Calculated properties

r²SCAN predicts that the (0001) surface of Ti3In2C2 (P-3m1) has a surface energy γ of 0.64 J m⁻².

r²SCAN predicts that Ti2Co3Ni3 (P-6m2) has a shear modulus of 76 GPa and a Young modulus of 201 GPa.

r²SCAN predicts that Ba2IrO3 (Immm) has a bulk modulus K of 109 GPa.

HSE predicts that CsNb3O8 (C2/m) has a magnetization M of 0.00 μB per atom.

r²SCAN predicts that Y2CoOs3Si4 (P42/mcm) has a magnetization M of 0.00 μB per atom.

HSE predicts that strontium nickelate (SrNiO3) (Pnma) has a calculated Eg^dir of 3.30 eV.

r2SCAN+rVV10 gives Ge2Te3 (P-31m) an E_exf of 21.8 meV/Å^2 and an exfoliation energy per unit area without the van der Waals term of 6.8 meV/Å^2.

r²SCAN predicts that Li9Co8Al19 (P-31m) has a magnetization M of 0.00 μB per atom.

r²SCAN gives cadmium thiogallate (CdGa2S4) a magnetization M of 0.00 μB per atom.

r²SCAN gives the ordered OsTe1.5Se0.5(102) surface (P21) a surface energy γ of 1.06 J m⁻².

r²SCAN predicts that NbFe10Co16Ni8Ga13 (Pmm2) (remark: the magnetic order is undecided) has a magnetization M of 1.17 μB per atom.

GW (G0W0 from r2SCAN) gives Mg6ZnAlSbTe7 (Pm) (start: r²SCAN) a calculated VBM–CBM gap of 3.13 eV.

SCAN gives Mn3SbON3 (R3m) an enthalpy of formation of -0.44 eV per atom.

r2SCAN+rVV10 gives Sr9Bi2Te6 (P-31m) a magnetization M of 0.00 μB per atom.

HSE gives Sr2Al2S5 (P41212) an average volume per atom of 26.1 Å³/atom.

r²SCAN predicts that lithium scandium oxide (LiScO2) (R-3m) has a magnetization M of 0.00 μB per atom.

r²SCAN predicts that the Th3Pt3Sb4(321) surface (I-43d) (remark: may be polar) has a surface energy γ of 1.31 J m⁻².

r²SCAN gives KZr2NiIr3PdAl2SbAs (R3m) a decomposition energy (negative if stable) of 93 meV/atom and a D(EF) of 0.33 per eV per atom.

r2SCAN+rVV10 predicts that Rb2MgS3 (P-1) (no spin) has an average volume per atom of 29.4 Å³/atom.

r²SCAN predicts that Zn6O5F2 (I-4m2) has an average volume per atom of 12.0 Å³/atom.

r²SCAN gives Fe8AuB8 (Immm) a bulk modulus K of 236 GPa.

HSE gives rutile-type palladium difluoride an enthalpy of formation of -1.39 eV per atom. Experimentally, PdF2 (P42/mnm) has a formation enthalpy of -495 kJ/mol (at 298 K, by solution calorimetry).

HSEsol gives MgTa2N4 (Fd-3m) an enthalpy of formation of -1.22 eV per atom.

r²SCAN gives FeCo3B4 (Pm) a shear modulus of 157 GPa and a Young modulus of 399 GPa.